K2PbTa2O7 in I4/mmm; SevenNet-0 (machine-learned potential); V/N 14.9 A^3/atom
HgZn3S2Se2 in R3m, +2% biaxial strain in the (0001) plane; PBEsol; V/N 22.8 A^3/atom
ZrTiSe2Te2 in P-3m1; rev-vdW-DF2; V/N 26.0 A^3/atom
Ag7Cu in Fm-3m; PBEsol; V/N 16.0 A^3/atom
calcium metavanadate (CaV2O6) in C2/m, +2.4% biaxial strain in the (001) plane; SevenNet-0 (machine-learned potential) (remark: doubtful: it relaxed to a cell whose proportions differ from the given one's by over 8%); V/N 16.3 A^3/atom
CuInSn2O6 in R3; PET-OMat-S (machine-learned potential); V/N 12.9 A^3/atom
Ba4PtAg in C2/m; r²SCAN; V/N 49.2 A^3/atom
barium dititanate (BaTi2O5) in Pnma, -0.75% biaxial strain in the (100) plane; rigid-ion Morse (force field); V/N 13.7 A^3/atom [experiment: unstrained BaTi2O5 (C2): volume 12.70 Å³/atom (293 K, diffraction)]
CoWSb2 in P6_3/mmc; HSE06; V/N 17.9 A^3/atom
Rb2CuAgHfTe4 in C222; PET-OMat-S (machine-learned potential); V/N 34.6 A^3/atom
Mg3S2Se in Imm2; LDA; V/N 23.6 A^3/atom
TaCrNi6 in Pmm2; PBEsol; V/N 11.2 A^3/atom